At the r²SCAN+rVV10 level, TlLa(CO3)2 (C2/c) shows a ΔH_f of -2.11 eV atom⁻¹.
At the RPBE level, a Pt3Bi4Te2(10-11) slab (P3) shows a *CO adsorption energy ΔE from RPBE of -0.66 eV, a *COOH adsorption energy ΔE from RPBE of -0.34 eV and a RPBE adsorption energy difference (CO minus COOH) of -0.32 eV.
According to r2SCAN, Co6Ga5Ge (Cmmm) has a root mean square Fermi velocity of 5.66 10⁵ m/s.
At the the study of a defect (r²SCAN+rVV10, against HSE06's band edges) level, interstitial Cl in Ga2Se5 (C2/m) shows an energy of formation of the defect with the Fermi energy at the gap centre, in the growth limit that favours it of 2.02 eV and a midgap interstitial formation energy E_form relative to the elemental phase of 0.65 eV.
According to r2SCAN, K2TeO3 (P-3) has a volume of 20.1 A^3/atom. As measured, K2TeO3 (P-3) has a volume of 20.11 Å³/atom (diffraction).
According to r²SCAN+U (on a learned potential's structures, which DFT didn't relax again where its forces were small, with any size correction from that potential's own relaxations), Na2MnSnO4 (P2/m) has a diffusion barrier of interstitial hydrogen along the most favourable path of 0.347 eV.
According to r2SCAN, Ta2MoN2 (P4/nmm) has a net magnetic moment μ of 0.00 μ_B/atom.
According to r2SCAN, a NiSb2O6(110) slab (P42/mnm) has a r2SCAN molecular adsorption energy of N2 of -0.28 eV.
At the r²SCAN+rVV10 level, TbAsO4 (I41/amd) shows a ΔH_f of -2.69 eV atom⁻¹.
At the r2SCAN level, Cu7Si (Fm-3m) shows an equilibrium crystal shape (ECS) elongation of 1, a flatness of the Wulff polyhedron of 1, a weighted surface energy γ̄ (Wulff shape) of 1.517 J/m², a ΔE_f (5 nm particle) of 0.102 eV atom⁻¹ and a Wulff crystal sphericity of 0.93.
According to r²SCAN, averaged at 300 K, over all directions, NaTbO2 (I41/amd) has a direction-averaged hole mass of 0.96 m0.
According to r²SCAN+rVV10, Ag8Au (I4/mmm) has a net magnetic moment μ of 0.00 μ_B/atom.